{"compound": "Ag2 Ge1 Te4 Zn1", "space_group": "I-4, No. 82", "system": "+2.4% [100]/[001] shear strain", "method": "r²SCAN", "wavenumber of the lowest-lying optical phonon at the Brillouin zone centre (negative if imaginary) [cm^-1]": 27.52}
{"compound": "CdZn3O4", "space_group": "P-4m2", "method": "HSE06", "computed band gap [eV]": 1.82, "expt.": "CdZn3O4 (alloy, P63mc): band gap 2.46 eV (film, near-band-edge luminescence)"}